Simulation summary

Formula & Space group & System & lab value & Theory & Result \\
\hline
α-MgH2 & P42/mnm & - & a = 4.518, c = 3.021 Å (rutile, powder, synchrotron XRD), density = 1.45 g/cm³ & GGA-PBEsol & lattice parameter a 4.472 Å; cell length c 3.007 Å; calculated density 1.454 g/cm³; nearest-neighbor distance averaged over all atoms 1.925 Å; shortest Mg–X distance (X in the first shell) 1.925 Å; first-shell Mg bond distance (max.) 1.947 Å \\
β-lithium nitride & - & +3% uniaxial strain parallel to [1-100] & unstrained Li3N (P6/mmm): density = 1.28 g/cm³; unstrained Li3N (P63/mmc): a = 3.562, c = 6.336 Å (293 K, powder X-ray diffraction) & GGA-PBEsol & lattice parameter a 3.593 Å; cell length c 6.262 Å; calculated density 1.689 g/cm³; nearest-neighbor distance averaged over all atoms 2.040 Å; shortest N–X distance (X in the first shell) 2.040 Å; first-shell N bond distance (max.) 2.435 Å \\
rock-salt RbI & Fm-3m & - & a = 7.34 Å, density = 3.56 g/cm³ (273 K) & GGA-PBEsol & lattice parameter a 7.301 Å; calculated density 3.624 g/cm³; nearest-neighbor distance averaged over all atoms 3.651 Å; average distance from Rb to its 6 nearest neighbors 3.651 Å \\
berndtite (tin(IV) sulfide) & P-3m1 & biaxially strained by +0.75% in the (0001) plane & unstrained SnS2 (P-3m1): density = 4.49 g/cm³; unstrained SnS2 (hexagonal, P-3m1): a = 3.648, c = 5.899 Å & PBE+D3(BJ) & lattice parameter a 3.695 Å; cell length c 5.741 Å; calculated density 4.472 g/cm³; nearest-neighbor distance averaged over all atoms 2.590 Å; shortest Sn–X distance (X in the first shell) 2.590 Å; first-shell Sn bond distance (max.) 2.590 Å \\
fluorite-type Ga2Au & - & - & a = 6.095 Å (cubic) & GGA-PBEsol & lattice parameter a 6.087 Å; calculated density 9.906 g/cm³; nearest-neighbor distance averaged over all atoms 2.636 Å; average distance from Ga to its 4 nearest neighbors 2.636 Å \\
Cu3Au-type Ir3Nb & - & - & a = 3.89 Å (diffraction), density = 18.8 g/cm³ (L12) & GGA-PBEsol & lattice parameter a 3.882 Å; calculated density 19.00 g/cm³; nearest-neighbor distance averaged over all atoms 2.745 Å; average distance from Nb to its 12 nearest neighbors 2.745 Å \\
AlB2-type MgB2 & P6/mmm & at 20 GPa & MgB2 (P6/mmm) at ambient pressure: density = 2.62 g/cm³ (X-ray density); MgB2 (hexagonal, P6/mmm) at ambient pressure: a = 3.086, c = 3.524 Å & GGA-PBEsol & lattice parameter a 2.974 Å; cell length c 3.322 Å; calculated density 2.996 g/cm³; nearest-neighbor distance averaged over all atoms 1.941 Å; shortest Mg–X distance (X in the first shell) 2.389 Å; first-shell Mg bond distance (max.) 2.389 Å \\
ordered Ta0.5Nb0.5C & P4/mmm & - & - & GGA-PBEsol & lattice parameter a 3.143 Å; cell length c 4.444 Å; calculated density 11.27 g/cm³; nearest-neighbor distance averaged over all atoms 2.222 Å \\
α-CsCl & Pm-3m & at 1.5 GPa & CsCl (CsCl type, Pm-3m) at ambient pressure: a = 4.11 Å; CsCl (Pm-3m) at ambient pressure: density = 4 g/cm³ & GGA-PBEsol & lattice parameter a 3.981 Å; calculated density 4.432 g/cm³; nearest-neighbor distance averaged over all atoms 3.447 Å; shortest Cl–X distance (X in the first shell) 3.447 Å; first-shell Cl bond distance (max.) 3.447 Å; ΔV/V0 -6.526 % \\
B2 RuSc & Pm-3m & - & a = 3.203 Å (experimental lattice constant quoted from earlier work), density = 7.4 g/cm³ (B2) & GGA-PBEsol & lattice parameter a 3.169 Å; calculated density 7.619 g/cm³; nearest-neighbor distance averaged over all atoms 2.744 Å; average distance from Sc to its 8 nearest neighbors 2.744 Å \\
SiC & P3m1 & - & SiC (phase not stated): density = 3.17 g/cm³ (293 K) & GGA-PBEsol & lattice parameter a 3.083 Å; cell length c 7.836 Å; calculated density 3.096 g/cm³; nearest-neighbor distance averaged over all atoms 1.797 Å; shortest Si–X distance (X in the first shell) 1.886 Å; first-shell Si bond distance (max.) 1.903 Å \\
indium(III) phosphide & - & under 1 GPa & InP (zincblende, F-43m) at ambient pressure: a = 5.868 Å (77 K), density = 4810 kg/m³ (298 K) & GGA-PBEsol & lattice parameter a 5.846 Å; calculated density 4.848 g/cm³; nearest-neighbor distance averaged over all atoms 2.531 Å; shortest P–X distance (X in the first shell) 2.531 Å; first-shell P bond distance (max.) 2.531 Å; ΔV/V0 -1.420 % \\
boron nitride & Fmm2 & biaxially strained by +1% in the (010) plane & unstrained BN (phase not stated): density = 2.27 g/cm³ (ceramic) & rev-vdW-DF2 & lattice parameter a 2.539 Å; b-axis length 6.602 Å; cell length c 4.391 Å; calculated density 2.239 g/cm³; nearest-neighbor distance averaged over all atoms 1.465 Å; shortest N–X distance (X in the first shell) 1.465 Å \\
hcp rhenium & P63/mmc & biaxially strained by +2.4% in the (0001) plane & unstrained Re (hcp, P63/mmc): density = 21010 kg/m³; unstrained Re (hexagonal, P63/mmc): a = 2.76, c = 4.46 Å & GGA-PBEsol & lattice parameter a 2.817 Å; cell length c 4.369 Å; calculated density 20.60 g/cm³; nearest-neighbor distance averaged over all atoms 2.723 Å; shortest Re–X distance (X in the first shell) 2.723 Å; first-shell Re bond distance (max.) 2.817 Å \\
B2 W0.5Mo0.5 & - & - & - & GGA-PBEsol & lattice parameter a 3.144 Å; calculated density 14.95 g/cm³; nearest-neighbor distance averaged over all atoms 2.723 Å \\
Sc3BPb & Pm-3m & - & a = 4.622 Å (diffraction) & GGA-PBEsol & lattice parameter a 4.631 Å; calculated density 5.901 g/cm³; nearest-neighbor distance averaged over all atoms 2.507 Å \\